Relaxed structures from a DFT study of Ca on Si's site in Si (Fd-3m)

They can include metastable forms and reference structures, such as a clean host or a free molecule. Learned potentials proposed many of the starting structures, and made any amorphous part.

A periodic cell (CaSi53, charge -1, atomic moments summing to 0.4 μB), relaxed in r2SCAN with forces of up to 0.15 eV/Å left:
54
Lattice="8.1665 -8.1665 0 8.1665 0 8.1665 0 -8.1665 8.1665" pbc="T T T"
Ca 8.869 -7.481 1.808
Si 4.765 -3.394 1.977
Si 6.917 -5.533 2.492
Si 2.652 -1.263 2.512
Si 8.839 -10.288 3.424
Si 6.043 -7.492 3.421
Si 3.415 -4.75 3.376
Si 7.507 -8.824 4.7
Si 10.206 -6.126 4.703
Si 4.717 -6.122 4.784
Si 2.045 -3.45 4.789
Si 7.496 -3.337 4.791
Si 4.829 -0.669 4.79
Si 6.136 -10.195 6.06
Si 11.588 -10.212 6.103
Si 8.855 -7.476 6.095
Si 6.119 -4.745 6.102
Si 8.892 -12.995 6.156
Si 3.338 -7.439 6.153
Si 7.524 -11.548 7.404
Si 4.783 -8.808 7.403
Si 10.221 -8.844 7.447
Si 7.487 -6.111 7.447
Si 12.929 -6.146 7.399
Si 10.184 -3.403 7.399
Si 4.771 -3.395 7.481
Si 1.889 -6.278 7.596
Si 7.662 -0.504 7.605
Si 11.528 -12.97 8.736
Si 6.105 -12.899 8.692
Si 3.429 -10.22 8.69
Si 14.35 -10.15 8.733
Si 8.843 -10.195 8.815
Si 6.136 -7.489 8.816
Si 11.573 -7.465 8.811
Si 8.866 -4.758 8.811
Si 10.231 -11.567 10.134
Si 12.95 -8.849 10.13
Si 4.764 -6.101 10.134
Si 7.483 -3.382 10.132
Si 7.49 -8.842 10.188
Si 10.215 -6.117 10.183
Si 14.309 -12.926 11.519
Si 6.119 -10.212 11.544
Si 11.573 -10.189 11.518
Si 11.672 -15.625 11.596
Si 8.873 -12.828 11.595
Si 8.853 -7.479 11.554
Si 12.94 -11.558 12.859
Si 10.22 -8.841 12.908
Si 7.49 -6.113 12.909
Si 11.575 -12.922 14.224
Si 14.375 -15.683 14.323
Si 8.815 -10.122 14.322

A periodic cell (CaSi53, charge +2), relaxed in HSE06:
54
Lattice="8.1665 -8.1665 0 8.1665 0 8.1665 0 -8.1665 8.1665" pbc="T T T"
Ca 8.847 -7.49 1.807
Si 4.77 -3.391 2.112
Si 6.96 -5.593 2.398
Si 2.579 -1.207 2.401
Si 8.856 -10.301 3.431
Si 6.032 -7.476 3.43
Si 3.382 -4.783 3.417
Si 7.528 -8.805 4.721
Si 10.181 -6.152 4.709
Si 4.712 -6.099 4.833
Si 2.068 -3.455 4.836
Si 7.474 -3.338 4.823
Si 4.83 -0.69 4.823
Si 6.134 -10.2 6.043
Si 8.825 -12.995 6.148
Si 11.599 -10.215 6.144
Si 3.34 -7.505 6.146
Si 8.857 -7.476 6.124
Si 6.115 -4.735 6.144
Si 7.524 -11.512 7.42
Si 4.821 -8.81 7.419
Si 12.888 -6.135 7.422
Si 10.194 -3.445 7.419
Si 10.226 -8.842 7.459
Si 1.881 -6.288 7.494
Si 7.491 -6.106 7.457
Si 4.775 -3.39 7.528
Si 7.634 -0.53 7.453
Si 6.055 -12.838 8.691
Si 3.489 -10.275 8.688
Si 11.495 -13.006 8.757
Si 8.853 -10.183 8.825
Si 14.38 -10.118 8.767
Si 6.149 -7.479 8.823
Si 11.565 -7.472 8.828
Si 8.859 -4.767 8.827
Si 10.227 -11.567 10.124
Si 12.947 -8.84 10.136
Si 4.767 -6.108 10.127
Si 7.492 -3.384 10.135
Si 7.507 -8.825 10.18
Si 10.211 -6.12 10.182
Si 14.297 -12.918 11.502
Si 11.581 -10.203 11.502
Si 11.676 -15.644 11.578
Si 8.857 -12.826 11.576
Si 6.166 -10.166 11.574
Si 8.858 -7.474 11.55
Si 12.94 -11.559 12.844
Si 10.238 -8.846 12.862
Si 7.485 -6.096 12.863
Si 11.575 -12.924 14.2
Si 14.361 -15.596 14.298
Si 8.903 -10.135 14.297

A periodic cell (CaSi53, charge +1, net moment 1 μB), relaxed in HSE06:
54
Lattice="8.1665 -8.1665 0 8.1665 0 8.1665 0 -8.1665 8.1665" pbc="T T T"
Ca 8.854 -7.485 1.786
Si 4.771 -3.389 2.1
Si 6.966 -5.597 2.364
Si 2.577 -1.203 2.37
Si 8.862 -10.301 3.419
Si 6.031 -7.47 3.418
Si 3.387 -4.778 3.423
Si 7.528 -8.804 4.698
Si 10.181 -6.153 4.689
Si 4.715 -6.117 4.831
Si 2.049 -3.452 4.833
Si 7.493 -3.336 4.829
Si 4.831 -0.67 4.832
Si 6.14 -10.193 6.034
Si 11.598 -10.218 6.135
Si 8.856 -7.476 6.112
Si 6.113 -4.736 6.134
Si 8.855 -13.003 6.165
Si 3.33 -7.475 6.163
Si 7.527 -11.514 7.407
Si 4.817 -8.806 7.406
Si 12.894 -6.14 7.408
Si 10.188 -3.44 7.405
Si 10.225 -8.842 7.453
Si 7.489 -6.108 7.452
Si 4.773 -3.393 7.522
Si 7.653 -0.512 7.541
Si 1.876 -6.291 7.558
Si 11.505 -12.995 8.742
Si 6.058 -12.84 8.674
Si 3.486 -10.273 8.67
Si 8.852 -10.185 8.824
Si 14.369 -10.13 8.751
Si 6.147 -7.482 8.824
Si 11.564 -7.469 8.825
Si 8.861 -4.768 8.825
Si 10.23 -11.57 10.127
Si 12.947 -8.846 10.131
Si 4.763 -6.103 10.126
Si 7.486 -3.385 10.132
Si 7.503 -8.83 10.188
Si 10.211 -6.12 10.191
Si 14.304 -12.927 11.509
Si 11.572 -10.194 11.508
Si 11.68 -15.655 11.575
Si 8.846 -12.823 11.575
Si 6.16 -10.17 11.588
Si 8.856 -7.476 11.564
Si 12.939 -11.56 12.842
Si 10.233 -8.844 12.891
Si 7.488 -6.1 12.892
Si 11.568 -12.931 14.193
Si 14.379 -15.632 14.324
Si 8.866 -10.12 14.321

A periodic cell (CaSi53), relaxed in HSE06:
54
Lattice="8.1665 -8.1665 0 8.1665 0 8.1665 0 -8.1665 8.1665" pbc="T T T"
Ca 9.027 -7.661 1.778
Si 7.106 -5.747 2.106
Si 4.578 -3.212 2.158
Si 2.756 -1.392 2.485
Si 8.882 -10.351 3.424
Si 6.072 -7.46 3.35
Si 3.354 -4.78 3.438
Si 7.534 -8.81 4.644
Si 10.172 -6.175 4.64
Si 4.746 -6.132 4.766
Si 7.491 -3.381 4.767
Si 2.006 -3.499 4.885
Si 4.865 -0.639 4.894
Si 6.143 -10.182 5.997
Si 11.584 -10.223 6.128
Si 8.851 -7.489 6.082
Si 3.326 -7.429 6.122
Si 6.11 -4.75 6.102
Si 8.827 -13.019 6.235
Si 4.814 -8.779 7.345
Si 10.143 -3.451 7.34
Si 7.464 -11.511 7.432
Si 10.209 -8.844 7.449
Si 7.486 -6.121 7.428
Si 12.877 -6.091 7.436
Si 4.765 -3.407 7.499
Si 1.891 -6.304 7.611
Si 7.669 -0.534 7.614
Si 3.385 -10.19 8.547
Si 11.516 -12.987 8.73
Si 14.348 -10.158 8.729
Si 5.938 -12.735 8.751
Si 8.833 -10.188 8.821
Si 6.138 -7.488 8.808
Si 11.554 -7.468 8.819
Si 8.852 -4.773 8.806
Si 10.221 -11.577 10.121
Si 12.943 -8.855 10.119
Si 4.763 -6.112 10.124
Si 7.477 -3.397 10.124
Si 7.488 -8.83 10.189
Si 10.195 -6.123 10.187
Si 8.824 -12.878 11.515
Si 14.304 -12.939 11.519
Si 11.558 -10.192 11.496
Si 11.721 -15.692 11.59
Si 6.142 -10.151 11.608
Si 8.837 -7.472 11.571
Si 12.926 -11.561 12.831
Si 10.214 -8.847 12.894
Si 7.475 -6.111 12.931
Si 11.545 -12.95 14.157
Si 8.795 -10.131 14.283
Si 14.386 -15.625 14.41

A periodic cell (CaSi53, charge -1, net moment 1 μB), relaxed in HSE06:
54
Lattice="8.1665 -8.1665 0 8.1665 0 8.1665 0 -8.1665 8.1665" pbc="T T T"
Ca 9.16 -7.802 1.636
Si 4.633 -3.272 2.04
Si 7.247 -5.879 2.053
Si 2.817 -1.442 2.69
Si 6.084 -7.448 3.353
Si 3.379 -4.752 3.398
Si 8.839 -10.304 3.456
Si 7.49 -8.801 4.686
Si 4.735 -6.126 4.74
Si 10.162 -6.122 4.687
Si 7.485 -3.368 4.738
Si 2.013 -3.479 4.844
Si 4.838 -0.647 4.844
Si 6.119 -10.18 6.047
Si 11.573 -10.211 6.12
Si 8.839 -7.476 6.097
Si 3.34 -7.416 6.109
Si 6.107 -4.745 6.085
Si 8.843 -13.001 6.201
Si 7.463 -11.541 7.431
Si 4.764 -8.783 7.383
Si 7.47 -6.107 7.442
Si 12.905 -6.098 7.43
Si 10.147 -3.402 7.377
Si 10.203 -8.839 7.456
Si 4.76 -3.4 7.484
Si 1.91 -6.272 7.572
Si 7.638 -0.552 7.569
Si 11.516 -12.972 8.73
Si 3.351 -10.158 8.658
Si 14.336 -10.156 8.727
Si 5.998 -12.806 8.778
Si 8.823 -10.195 8.815
Si 6.119 -7.484 8.815
Si 11.56 -7.461 8.814
Si 8.848 -4.756 8.813
Si 10.211 -11.575 10.129
Si 12.946 -8.844 10.127
Si 4.744 -6.106 10.138
Si 7.474 -3.376 10.137
Si 7.477 -8.835 10.188
Si 10.199 -6.115 10.184
Si 8.814 -12.883 11.521
Si 14.292 -12.926 11.523
Si 11.558 -10.188 11.499
Si 11.667 -15.637 11.624
Si 6.106 -10.181 11.565
Si 8.833 -7.47 11.56
Si 12.92 -11.552 12.855
Si 10.209 -8.84 12.896
Si 7.47 -6.108 12.921
Si 11.544 -12.92 14.209
Si 8.784 -10.145 14.27
Si 14.363 -15.646 14.37

A periodic cell (CaSi53, charge -2), relaxed in HSE06:
54
Lattice="8.1665 -8.1665 0 8.1665 0 8.1665 0 -8.1665 8.1665" pbc="T T T"
Ca 8.291 -6.971 1.387
Si 2.048 -0.677 1.911
Si 4.761 -3.415 1.966
Si 6.643 -5.278 2.842
Si 8.921 -10.208 3.322
Si 6.065 -7.516 3.448
Si 3.406 -4.762 3.373
Si 7.534 -8.873 4.687
Si 10.242 -6.182 4.693
Si 2.016 -3.423 4.713
Si 4.785 -0.668 4.709
Si 4.71 -6.134 4.788
Si 7.491 -3.376 4.777
Si 8.905 -12.972 6.095
Si 6.137 -10.214 6.06
Si 11.579 -10.223 6.065
Si 3.345 -7.475 6.143
Si 8.849 -7.492 6.086
Si 6.109 -4.759 6.121
Si 7.514 -11.585 7.402
Si 4.755 -8.863 7.421
Si 10.216 -8.863 7.436
Si 12.942 -6.167 7.395
Si 10.216 -3.4 7.417
Si 1.917 -6.245 7.507
Si 7.483 -6.128 7.452
Si 4.753 -3.399 7.48
Si 7.599 -0.567 7.492
Si 11.518 -12.986 8.717
Si 6.107 -12.928 8.746
Si 14.34 -10.163 8.715
Si 3.397 -10.214 8.801
Si 8.835 -10.219 8.809
Si 6.11 -7.501 8.803
Si 11.57 -7.481 8.806
Si 8.855 -4.756 8.801
Si 10.214 -11.603 10.133
Si 12.962 -8.852 10.129
Si 4.727 -6.13 10.137
Si 7.492 -3.364 10.134
Si 7.47 -8.857 10.171
Si 10.204 -6.121 10.171
Si 11.576 -15.73 11.493
Si 14.3 -12.937 11.482
Si 6.114 -10.236 11.539
Si 11.569 -10.209 11.505
Si 8.84 -7.492 11.538
Si 8.884 -12.895 11.607
Si 12.939 -11.58 12.853
Si 10.212 -8.859 12.888
Si 7.476 -6.117 12.89
Si 11.576 -12.947 14.228
Si 14.326 -15.717 14.252
Si 8.825 -10.168 14.3

A periodic cell (CaSi53, net moment 2 μB), relaxed in HSE06:
54
Lattice="8.1665 -8.1665 0 8.1665 0 8.1665 0 -8.1665 8.1665" pbc="T T T"
Ca 9.077 -7.739 1.6
Si 4.72 -3.361 1.989
Si 7.173 -5.811 2.199
Si 2.73 -1.354 2.661
Si 6.057 -7.477 3.389
Si 3.389 -4.756 3.373
Si 8.816 -10.299 3.456
Si 7.488 -8.809 4.717
Si 10.171 -6.116 4.716
Si 4.719 -6.116 4.758
Si 2.036 -3.468 4.816
Si 7.476 -3.352 4.754
Si 4.819 -0.673 4.801
Si 6.109 -10.191 6.063
Si 11.572 -10.209 6.117
Si 8.842 -7.475 6.107
Si 3.346 -7.44 6.121
Si 6.116 -4.75 6.09
Si 8.851 -12.996 6.168
Si 7.492 -11.539 7.417
Si 4.77 -8.792 7.413
Si 7.475 -6.108 7.449
Si 12.9 -6.126 7.415
Si 10.156 -3.401 7.412
Si 10.206 -8.84 7.455
Si 1.929 -6.243 7.538
Si 4.766 -3.403 7.474
Si 7.584 -0.572 7.519
Si 11.523 -12.964 8.736
Si 6.04 -12.847 8.728
Si 3.395 -10.196 8.711
Si 14.324 -10.163 8.74
Si 8.835 -10.198 8.815
Si 6.128 -7.481 8.822
Si 11.561 -7.469 8.816
Si 8.846 -4.761 8.82
Si 10.223 -11.567 10.132
Si 12.936 -8.851 10.133
Si 4.754 -6.097 10.131
Si 7.47 -3.383 10.135
Si 7.487 -8.836 10.178
Si 10.198 -6.123 10.179
Si 8.844 -12.857 11.547
Si 14.294 -12.925 11.525
Si 6.113 -10.193 11.534
Si 11.56 -10.19 11.515
Si 11.657 -15.606 11.613
Si 8.838 -7.476 11.553
Si 12.923 -11.557 12.858
Si 10.21 -8.838 12.895
Si 7.477 -6.11 12.903
Si 11.553 -12.908 14.228
Si 14.346 -15.648 14.321
Si 8.812 -10.146 14.282

A periodic cell (CaSi53), relaxed in HSE06:
54
Lattice="8.1665 -8.1665 0 8.1665 0 8.1665 0 -8.1665 8.1665" pbc="T T T"
Ca 8.988 -7.62 1.765
Si 4.63 -3.263 2.116
Si 7.072 -5.713 2.189
Si 2.712 -1.35 2.461
Si 8.874 -10.338 3.417
Si 6.053 -7.467 3.368
Si 3.36 -4.773 3.421
Si 10.177 -6.166 4.649
Si 7.525 -8.815 4.652
Si 4.732 -6.127 4.774
Si 7.488 -3.365 4.777
Si 2.016 -3.483 4.865
Si 4.851 -0.647 4.874
Si 6.138 -10.188 6.007
Si 11.585 -10.221 6.129
Si 8.85 -7.488 6.079
Si 3.328 -7.433 6.133
Si 6.112 -4.751 6.103
Si 8.844 -13.013 6.216
Si 7.48 -11.517 7.421
Si 4.811 -8.785 7.358
Si 10.209 -8.842 7.446
Si 7.487 -6.124 7.43
Si 12.886 -6.11 7.424
Si 10.151 -3.448 7.353
Si 4.767 -3.41 7.498
Si 1.891 -6.296 7.604
Si 7.66 -0.534 7.61
Si 3.401 -10.205 8.572
Si 11.515 -12.987 8.73
Si 5.98 -12.777 8.727
Si 14.347 -10.159 8.73
Si 8.839 -10.192 8.819
Si 6.138 -7.487 8.811
Si 11.558 -7.473 8.817
Si 8.851 -4.773 8.809
Si 10.224 -11.576 10.123
Si 12.942 -8.86 10.121
Si 4.76 -6.111 10.125
Si 7.475 -3.397 10.125
Si 7.492 -8.833 10.185
Si 10.197 -6.127 10.182
Si 8.829 -12.859 11.534
Si 14.308 -12.945 11.517
Si 11.558 -10.193 11.505
Si 11.705 -15.685 11.583
Si 6.135 -10.158 11.593
Si 8.84 -7.475 11.569
Si 12.931 -11.567 12.831
Si 10.213 -8.846 12.902
Si 7.48 -6.113 12.93
Si 11.551 -12.945 14.169
Si 8.799 -10.131 14.297
Si 14.383 -15.641 14.389

A periodic cell (CaSi53, charge +2), relaxed in DD-RSH-CAM:
54
Lattice="8.1665 -8.1665 0 8.1665 0 8.1665 0 -8.1665 8.1665" pbc="T T T"
Ca 8.847 -7.491 1.813
Si 4.77 -3.391 2.111
Si 6.956 -5.59 2.4
Si 2.582 -1.211 2.404
Si 8.855 -10.301 3.43
Si 6.031 -7.478 3.429
Si 3.382 -4.783 3.417
Si 7.528 -8.805 4.72
Si 10.18 -6.153 4.707
Si 4.711 -6.1 4.834
Si 2.067 -3.456 4.837
Si 7.476 -3.337 4.823
Si 4.831 -0.688 4.824
Si 6.134 -10.2 6.043
Si 11.599 -10.216 6.144
Si 3.336 -7.504 6.148
Si 8.857 -7.476 6.125
Si 6.114 -4.734 6.144
Si 8.827 -12.999 6.15
Si 7.527 -11.511 7.418
Si 4.822 -8.807 7.417
Si 12.887 -6.136 7.421
Si 10.192 -3.446 7.418
Si 10.227 -8.842 7.458
Si 1.875 -6.294 7.501
Si 7.49 -6.106 7.456
Si 4.775 -3.39 7.53
Si 7.64 -0.524 7.459
Si 6.055 -12.836 8.688
Si 3.49 -10.276 8.684
Si 11.493 -13.009 8.753
Si 8.854 -10.183 8.825
Si 14.382 -10.115 8.764
Si 6.15 -7.478 8.824
Si 11.565 -7.472 8.828
Si 8.858 -4.767 8.828
Si 10.229 -11.568 10.122
Si 12.948 -8.841 10.133
Si 4.766 -6.106 10.124
Si 7.49 -3.383 10.133
Si 7.507 -8.825 10.18
Si 10.21 -6.121 10.182
Si 14.297 -12.918 11.502
Si 11.581 -10.203 11.501
Si 11.676 -15.643 11.576
Si 8.858 -12.825 11.574
Si 6.166 -10.166 11.574
Si 8.858 -7.474 11.551
Si 12.94 -11.559 12.844
Si 10.239 -8.846 12.862
Si 7.486 -6.095 12.863
Si 11.574 -12.925 14.199
Si 14.364 -15.597 14.3
Si 8.902 -10.132 14.299

A periodic cell (CaSi53, charge +1, net moment 1 μB), relaxed in DD-RSH-CAM:
54
Lattice="8.1665 -8.1665 0 8.1665 0 8.1665 0 -8.1665 8.1665" pbc="T T T"
Ca 8.853 -7.486 1.796
Si 4.771 -3.389 2.098
Si 6.962 -5.593 2.368
Si 2.581 -1.208 2.374
Si 8.859 -10.301 3.419
Si 6.031 -7.472 3.417
Si 3.387 -4.778 3.423
Si 7.529 -8.804 4.697
Si 10.181 -6.154 4.688
Si 4.714 -6.118 4.831
Si 2.049 -3.452 4.834
Si 7.494 -3.336 4.829
Si 4.832 -0.669 4.832
Si 6.14 -10.193 6.033
Si 11.599 -10.219 6.135
Si 8.856 -7.476 6.113
Si 6.112 -4.735 6.134
Si 8.857 -13.006 6.166
Si 3.327 -7.474 6.165
Si 7.529 -11.513 7.405
Si 4.818 -8.804 7.405
Si 12.893 -6.142 7.407
Si 10.186 -3.441 7.404
Si 10.226 -8.843 7.452
Si 7.488 -6.108 7.452
Si 4.773 -3.393 7.525
Si 7.661 -0.505 7.547
Si 1.869 -6.298 7.563
Si 11.501 -12.998 8.737
Si 6.058 -12.839 8.671
Si 3.486 -10.273 8.667
Si 14.372 -10.126 8.746
Si 8.853 -10.185 8.825
Si 6.147 -7.481 8.825
Si 11.564 -7.47 8.825
Si 8.86 -4.768 8.825
Si 10.232 -11.571 10.124
Si 12.949 -8.848 10.129
Si 4.762 -6.101 10.124
Si 7.484 -3.383 10.129
Si 7.503 -8.83 10.188
Si 10.211 -6.12 10.19
Si 14.304 -12.927 11.508
Si 11.573 -10.194 11.508
Si 11.68 -15.653 11.574
Si 8.848 -12.823 11.574
Si 6.16 -10.171 11.588
Si 8.856 -7.476 11.565
Si 12.939 -11.56 12.842
Si 10.233 -8.844 12.891
Si 7.487 -6.1 12.892
Si 11.568 -12.931 14.193
Si 14.381 -15.633 14.325
Si 8.865 -10.118 14.322

A periodic cell (CaSi53), relaxed in DD-RSH-CAM:
54
Lattice="8.1665 -8.1665 0 8.1665 0 8.1665 0 -8.1665 8.1665" pbc="T T T"
Ca 9.031 -7.665 1.797
Si 7.104 -5.746 2.105
Si 4.58 -3.214 2.156
Si 2.763 -1.399 2.499
Si 6.072 -7.462 3.35
Si 8.879 -10.351 3.426
Si 3.355 -4.781 3.437
Si 7.534 -8.809 4.645
Si 10.171 -6.175 4.64
Si 4.746 -6.132 4.767
Si 7.49 -3.381 4.767
Si 2.007 -3.501 4.885
Si 4.866 -0.639 4.894
Si 6.142 -10.182 5.998
Si 11.585 -10.223 6.127
Si 8.851 -7.488 6.083
Si 3.324 -7.43 6.123
Si 6.11 -4.749 6.103
Si 8.826 -13.02 6.235
Si 4.812 -8.779 7.346
Si 10.143 -3.45 7.339
Si 7.465 -11.511 7.43
Si 10.209 -8.844 7.447
Si 7.485 -6.121 7.429
Si 12.877 -6.092 7.434
Si 4.765 -3.407 7.5
Si 1.88 -6.314 7.612
Si 7.678 -0.524 7.615
Si 3.382 -10.188 8.549
Si 11.511 -12.992 8.725
Si 5.934 -12.731 8.748
Si 14.353 -10.153 8.724
Si 8.833 -10.188 8.82
Si 6.138 -7.489 8.809
Si 11.554 -7.469 8.819
Si 8.853 -4.772 8.807
Si 10.222 -11.578 10.118
Si 12.945 -8.856 10.116
Si 4.76 -6.111 10.122
Si 7.477 -3.394 10.122
Si 7.488 -8.83 10.189
Si 10.196 -6.123 10.186
Si 8.825 -12.879 11.514
Si 14.303 -12.938 11.517
Si 11.56 -10.193 11.493
Si 11.721 -15.689 11.592
Si 6.142 -10.152 11.608
Si 8.838 -7.472 11.571
Si 12.925 -11.56 12.831
Si 10.216 -8.848 12.892
Si 7.474 -6.109 12.928
Si 11.544 -12.949 14.157
Si 8.796 -10.129 14.283
Si 14.387 -15.623 14.409

A periodic cell (CaSi53, charge -1, net moment 1 μB), relaxed in DD-RSH-CAM:
54
Lattice="8.1665 -8.1665 0 8.1665 0 8.1665 0 -8.1665 8.1665" pbc="T T T"
Ca 9.162 -7.804 1.652
Si 4.633 -3.273 2.039
Si 7.244 -5.876 2.051
Si 2.823 -1.448 2.698
Si 6.085 -7.449 3.351
Si 3.38 -4.754 3.399
Si 8.838 -10.303 3.457
Si 7.491 -8.799 4.685
Si 4.736 -6.129 4.74
Si 10.161 -6.122 4.686
Si 7.487 -3.368 4.738
Si 2.015 -3.48 4.844
Si 4.838 -0.649 4.844
Si 6.119 -10.179 6.046
Si 11.574 -10.212 6.122
Si 8.839 -7.476 6.099
Si 3.338 -7.415 6.111
Si 6.107 -4.744 6.085
Si 8.844 -13.002 6.201
Si 7.465 -11.54 7.429
Si 4.764 -8.783 7.382
Si 7.47 -6.107 7.442
Si 12.904 -6.099 7.427
Si 10.146 -3.402 7.376
Si 10.203 -8.839 7.456
Si 4.76 -3.4 7.487
Si 1.901 -6.28 7.575
Si 7.645 -0.543 7.571
Si 11.512 -12.976 8.726
Si 3.348 -10.155 8.658
Si 14.34 -10.152 8.723
Si 5.995 -12.802 8.773
Si 8.823 -10.195 8.816
Si 6.119 -7.484 8.816
Si 11.56 -7.461 8.814
Si 8.848 -4.756 8.814
Si 10.213 -11.575 10.127
Si 12.947 -8.846 10.124
Si 4.741 -6.105 10.136
Si 7.473 -3.374 10.135
Si 7.477 -8.836 10.188
Si 10.199 -6.116 10.184
Si 8.816 -12.883 11.519
Si 14.292 -12.926 11.522
Si 11.558 -10.188 11.499
Si 11.666 -15.636 11.625
Si 6.106 -10.182 11.566
Si 8.833 -7.47 11.561
Si 12.92 -11.552 12.854
Si 10.209 -8.84 12.896
Si 7.47 -6.107 12.92
Si 11.543 -12.92 14.208
Si 8.784 -10.143 14.271
Si 14.364 -15.646 14.37

A periodic cell (CaSi53, charge -2), relaxed in DD-RSH-CAM:
54
Lattice="8.1665 -8.1665 0 8.1665 0 8.1665 0 -8.1665 8.1665" pbc="T T T"
Ca 8.286 -6.967 1.399
Si 2.048 -0.676 1.902
Si 4.762 -3.416 1.966
Si 6.637 -5.272 2.85
Si 8.922 -10.205 3.319
Si 6.065 -7.515 3.448
Si 3.404 -4.76 3.374
Si 7.536 -8.873 4.686
Si 10.242 -6.184 4.691
Si 2.012 -3.422 4.713
Si 4.784 -0.664 4.708
Si 4.709 -6.132 4.789
Si 7.489 -3.376 4.778
Si 8.908 -12.975 6.098
Si 6.138 -10.214 6.059
Si 11.58 -10.224 6.064
Si 3.346 -7.475 6.143
Si 8.849 -7.492 6.088
Si 6.107 -4.758 6.125
Si 7.515 -11.586 7.401
Si 4.757 -8.862 7.419
Si 10.217 -8.864 7.434
Si 12.943 -6.169 7.394
Si 10.216 -3.402 7.415
Si 1.912 -6.256 7.51
Si 7.483 -6.128 7.452
Si 4.751 -3.397 7.483
Si 7.609 -0.561 7.495
Si 11.515 -12.99 8.713
Si 6.11 -12.932 8.747
Si 14.344 -10.159 8.711
Si 3.399 -10.217 8.798
Si 8.835 -10.219 8.809
Si 6.11 -7.501 8.804
Si 11.57 -7.481 8.806
Si 8.855 -4.756 8.802
Si 10.214 -11.606 10.131
Si 12.964 -8.852 10.127
Si 4.726 -6.129 10.135
Si 7.491 -3.363 10.132
Si 7.47 -8.857 10.172
Si 10.204 -6.121 10.17
Si 11.574 -15.73 11.49
Si 14.301 -12.937 11.481
Si 6.112 -10.235 11.54
Si 11.569 -10.209 11.503
Si 8.839 -7.491 11.539
Si 8.884 -12.897 11.608
Si 12.94 -11.58 12.852
Si 10.212 -8.859 12.886
Si 7.476 -6.116 12.891
Si 11.576 -12.948 14.227
Si 14.329 -15.719 14.254
Si 8.826 -10.169 14.3

A periodic cell (CaSi53, net moment 2 μB), relaxed in DD-RSH-CAM:
54
Lattice="8.1665 -8.1665 0 8.1665 0 8.1665 0 -8.1665 8.1665" pbc="T T T"
Ca 9.077 -7.74 1.617
Si 4.718 -3.36 1.99
Si 7.169 -5.807 2.198
Si 2.736 -1.359 2.667
Si 6.057 -7.477 3.387
Si 3.391 -4.757 3.374
Si 8.815 -10.299 3.456
Si 7.489 -8.808 4.716
Si 10.169 -6.116 4.715
Si 4.719 -6.118 4.759
Si 2.038 -3.469 4.816
Si 7.478 -3.351 4.755
Si 4.819 -0.675 4.8
Si 6.109 -10.19 6.062
Si 11.574 -10.21 6.118
Si 8.842 -7.476 6.108
Si 3.344 -7.439 6.123
Si 6.115 -4.75 6.09
Si 8.85 -12.996 6.168
Si 7.492 -11.538 7.416
Si 4.771 -8.791 7.411
Si 7.474 -6.108 7.448
Si 12.899 -6.126 7.414
Si 10.156 -3.403 7.411
Si 10.207 -8.841 7.455
Si 1.92 -6.25 7.539
Si 4.766 -3.404 7.476
Si 7.59 -0.565 7.518
Si 11.518 -12.968 8.733
Si 6.037 -12.845 8.725
Si 3.392 -10.193 8.71
Si 14.327 -10.159 8.738
Si 8.835 -10.198 8.816
Si 6.129 -7.481 8.822
Si 11.561 -7.469 8.816
Si 8.846 -4.762 8.821
Si 10.224 -11.567 10.13
Si 12.937 -8.851 10.131
Si 4.753 -6.097 10.13
Si 7.47 -3.382 10.134
Si 7.487 -8.837 10.178
Si 10.198 -6.123 10.179
Si 8.844 -12.856 11.546
Si 14.293 -12.924 11.524
Si 6.114 -10.194 11.534
Si 11.561 -10.19 11.514
Si 11.656 -15.605 11.613
Si 8.838 -7.476 11.553
Si 12.923 -11.556 12.858
Si 10.211 -8.838 12.894
Si 7.477 -6.109 12.901
Si 11.552 -12.908 14.227
Si 14.346 -15.647 14.321
Si 8.813 -10.145 14.283

A periodic cell (CaSi53), relaxed in DD-RSH-CAM with forces of up to 0.15 eV/Å left:
54
Lattice="8.1665 -8.1665 0 8.1665 0 8.1665 0 -8.1665 8.1665" pbc="T T T"
Ca 8.999 -7.636 1.789
Si 4.643 -3.276 2.104
Si 7.073 -5.716 2.194
Si 2.729 -1.368 2.516
Si 8.854 -10.335 3.425
Si 6.058 -7.483 3.369
Si 3.37 -4.776 3.419
Si 7.521 -8.814 4.668
Si 10.177 -6.162 4.662
Si 4.738 -6.132 4.776
Si 7.49 -3.373 4.776
Si 2.01 -3.489 4.851
Si 4.857 -0.642 4.862
Si 6.134 -10.189 6.023
Si 11.586 -10.223 6.106
Si 8.847 -7.484 6.09
Si 3.321 -7.437 6.13
Si 6.105 -4.746 6.1
Si 8.846 -13.019 6.206
Si 7.491 -11.518 7.421
Si 4.801 -8.786 7.366
Si 10.214 -8.848 7.438
Si 7.478 -6.114 7.432
Si 12.887 -6.117 7.424
Si 10.149 -3.439 7.359
Si 4.758 -3.4 7.492
Si 1.879 -6.309 7.609
Si 7.677 -0.522 7.612
Si 3.378 -10.184 8.595
Si 11.511 -12.99 8.715
Si 5.995 -12.789 8.72
Si 14.353 -10.152 8.713
Si 8.837 -10.185 8.818
Si 6.135 -7.487 8.809
Si 11.552 -7.472 8.816
Si 8.851 -4.77 8.808
Si 10.226 -11.576 10.112
Si 12.941 -8.862 10.111
Si 4.758 -6.105 10.119
Si 7.47 -3.392 10.118
Si 7.487 -8.831 10.187
Si 10.198 -6.122 10.184
Si 8.844 -12.866 11.534
Si 14.298 -12.932 11.518
Si 11.56 -10.196 11.496
Si 11.705 -15.666 11.59
Si 6.137 -10.167 11.59
Si 8.843 -7.476 11.564
Si 12.924 -11.559 12.841
Si 10.217 -8.849 12.893
Si 7.477 -6.111 12.916
Si 11.552 -12.941 14.182
Si 8.801 -10.127 14.288
Si 14.389 -15.643 14.381
